| formula | symmetry | case | theory | theoretical band gap [eV] | measured |
|---|---|---|---|---|---|
| BaFe2P2I2 | No. 12 | at the lattice parameters of BaFe2P2Br2 | PBEsol+U | 0.00 | - |
| In4GaP2As3 | No. 160 | - | LAK | 0.58 | - |
| Ge2ZrTiO6 | No. 107 | - | WC | 1.42 | - |
| Cd3ZnS2Se2 | No. 6 | +1.5% strain along [010], no Poisson relaxation | HSE06@PBE | 1.44 | - |
| platinum disulfide | - | nanosheet, at the lattice parameters of PtSe2 | HSE | 2.13 | - |
| Pb2ZrHfO6 | No. 123 | - | HSE | 3.52 | - |
| LiBiV2O7 | No. 5 | - | GGA-PBEsol | 2.36 | - |
| VW2MoSi8 | No. 10 | - | DFT-LDA | 0.00 | - |
| RbMoRuAs2 | I-4m2 | +2.4% uniaxial strain along [110], other dimensions held | GGA-PBE | 0.00 | - |
| wurtzite AlN | P63mc | +1.6% biaxial strain in the (10-10) plane | HSEsol | 5.65 | unstrained AlN (wurtzite, P63mc): band gap 6.2 eV (298 K) |
| BaTaO3 | No. 221 | - | AM05 | 0.00 | - |
| B1 potassium iodide | - | - | optB88-vdW | 4.13 | optical gap 5.8 eV (lowest absorption peak) |